First-principles data

HfVO4 in Cmmm (at 2 GPa) was studied in GGA-PBEsol, where its theoretical band gap equals 0.00 eV.
hexagonal MoVN2 in P-6m2, No. 187 was studied in GGA-PBEsol, where its density of states within about 0.2 eV of the Fermi level equals 0.612 states/eV per atom.
tetragonal Zn2EuNa in P4/mmm, No. 123 was studied in PET-OMat-S (machine-learned potential), where its volume equals 25.4 Å³/atom.
BaHfAl4 in F-43m was studied in MACE-MPA-0 (machine-learned potential), where its lowest optical phonon at the zone centre (negative if imaginary) equals 81.24 cm⁻¹.
Within r²SCAN, rhombohedral Mo2As2O in R-3m, No. 166 (+1.5% [0001] uniaxial strain) is found to have a lattice constant a of 4.244 Å, a lattice constant c of 19.48 Å, a density of 5.867 g/cm³, a mean distance to the nearest neighbour of 2.116 Å, a shortest distance from O to its first shell of neighbours of 1.893 Å and a longest distance from O to its first shell of neighbours of 1.893 Å.
tetragonal Ag2K2SeTe in P4mm, No. 99 (+0.8% [001] uniaxial strain) was studied in HSE06@PBE, where its theoretical smallest direct gap equals 1.413 eV.
Within r2SCAN0, CuAu-ordered GaInP2 in P-4m2 (at 1.5 GPa) is found to have a theoretical band gap of 2.83 eV. In the lab, Ga0.5In0.5P (alloy, F-43m) at ambient pressure shows a band gap of 1.9 eV (298 K, direct, random alloy (disordered Ga/In)).
trigonal ZrWS3Se in P3m1, No. 156 was studied in r²SCAN (remark: doubtful: it includes the strain energy of another functional's geometry), where its energy of formation equals -1.05 eV/atom.
orthorhombic Ni2Pt3PdFe2 in Pmmm, No. 47 was studied in EAM (force field), where its bulk modulus equals 204 GPa.
Within MACE-MPA-0 (machine-learned potential), orthorhombic ZnCa3O4 in Imm2, No. 44 (remark: without LO-TO splitting) is found to have a top optical phonon of 465 cm-1.
Within MACE-MPA-0 (machine-learned potential), orthorhombic InSc3YN5 in Imm2, No. 44 (at p = 5 GPa) is found to have a volume of 12.1 Å³/atom.
Within mBJ, perovskite potassium nickel trifluoride is found to have a largest spin moment on one atom of 1.852 μB. When it is measured, the ordered moment is 1.9 μB (perovskite, for Ni, neutron diffraction).
Within GGA-PBEsol, cubic TiZrBa2O6 in Fm-3m, No. 225 (+4.5% biaxial (001) strain at constant perpendicular cell length) is found to have a theoretical band gap of 1.98 eV. As measured, unstrained TiZrBa2O6 (alloy, Pm-3m) has a band gap of 3.3 eV (diffuse reflectance).
Within GFN1-xTB (tight binding), monoclinic AlGa6P2As5 in Cm, No. 8 (ε = +1% along [100], all other strain components zero) is found to have an energy relative to the unstrained cell of 0.648 meV/atom and a uniaxial stress, positive in tension of 0.903 GPa.
Within PET-OMat-S+D3(BJ) (machine-learned potential), monoclinic BiCs2PO4 in C2, No. 5 is found to have a lowest optical phonon at the zone centre (negative if imaginary) of -280.9 cm⁻¹.
Within GGA-PBEsol, WZ indium phosphide (biaxial ε∥ = -3%, (11-20) plane) is found to have a volume of 24.4 Å³/atom. Measurements on unstrained InP (F-43m) find a volume of 25.27 Å³/atom (diffraction).
L21 InCu2Lu (strained +1.5% in shear between [110] and [001]) was studied in GGA-PBEsol, where its density of states within about 0.2 eV of the Fermi level equals 0.329 states/eV per atom, its mean Fermi velocity equals 7.193 10⁵ m/s, its energy relative to the unstrained cell equals 0.664 meV/atom and its shear stress equals 0.898 GPa.
trigonal Sr2SbCl in P3m1, No. 156 (using the Ca2SbCl cell parameters) was studied in GGA-PBE, where its lowest optical phonon at the zone centre (negative if imaginary) equals 87.83 cm⁻¹.
Within MS2, tetragonal Al2Sc4LaN7 in I4mm, No. 107 (remark: doubtful: it includes the strain energy of another functional's geometry) is found to have an energy of formation of -1.52 eV/atom.
Within GGA-PBEsol, trigonal GeSi3 in P3m1, No. 156 is found to have a lowest optical phonon at the zone centre (negative if imaginary) of 84.03 cm⁻¹.
cadmium chromium sulfide thiospinel (ferromagnetic order) was studied in GGA-PBEsol, where its energy of formation equals -0.72 eV/atom.
hexagonal AlCo4Si in P-6m2, No. 187 was studied in SevenNet-0 (machine-learned potential), where its volume equals 11.0 Å³/atom.
anatase (titanium dioxide) (-3% biaxial (100) strain at constant perpendicular cell length) was studied in GGA-PBEsol, where its mean distance to the nearest neighbour equals 1.886 Å, its shortest distance from Ti to its first shell of neighbours equals 1.872 Å and its longest distance from Ti to its first shell of neighbours equals 1.984 Å.
RuPt2Ni in P4/mmm was studied in PET-OMAD-S (machine-learned potential), where its volume equals 13.5 Å³/atom.